When B4V3 (Immm) is measured, the volume is 8.52 Å³/atom (diffraction). With MACE-MPA-0 (machine-learned potential), we obtain for B4V3 (Immm) a volume per atom of 9 Å3/atom.
Experimentally, TaS2 (Fmm2) has a volume of 35.06 Å³/atom (diffraction). Calculations on 6R-tantalum disulphide (R3m) with PBE+D3(BJ) yield a volume per atom of 18 Å3/atom.
With SevenNet-l3i5 (machine-learned potential), we obtain for O4Sr2Zr (Pbam) a volume per atom of 15 Å3/atom.
Calculations on AsInPt2 (Pmn21) with DFT-PBEsol yield a volume per atom of 18 Å3/atom.
With DFT-PBEsol, we obtain for CoNi4Si5 (Cmmm) a volume per atom of 11 Å3/atom.
Calculations on Ni5Pt (Pmmm) with DFT-PBE yield a volume per atom of 12 Å3/atom.
With MACE-MPA-0 (machine-learned potential), we obtain for Ba2HfPbO6 (P4/mmm) a volume per atom of 16 Å3/atom.
In the lab, CdCl2 (R-3m) shows a volume of 24.94 Å³/atom (diffraction). With PET-OMat-S+D3(BJ) (machine-learned potential), we obtain for cadmium dichloride (R-3m) a volume per atom of 25 Å3/atom.
With rigid-ion Morse (force field), we obtain for ordered Sn0.5Si0.5O2 (P321) a volume per atom of 20 Å3/atom.
Experimentally, GaN (P63mc) has a volume of 11.52 Å³/atom (diffraction). With PBE+D3(BJ), we obtain for wurtzite gallium mononitride (P63mc) a volume per atom of 12 Å3/atom.
Experimentally, InTe (Fm-3m) has a volume of 29.22 Å³/atom (diffraction). With DFT-PBE, we obtain for indium(II) telluride-II a volume per atom of 31 Å3/atom.
With DFT-PBEsol, we obtain for ordered Ga0.5Al0.5As (P3m1) a volume per atom of 23 Å3/atom.